Within DFT-PBEsol, T2-MgAl₂C₂ (+0.8% biaxial strain in the (11-20) plane) is found to have a mean electron effective mass of 0.36 m_e.

In experiments on Ni2B (I4/mcm), the volume is 8.82 Å³/atom (diffraction). Ni2B [I4/mcm] was studied in PET-OMAD-S (machine-learned potential), where its volume equals 8.5 Å³/atom.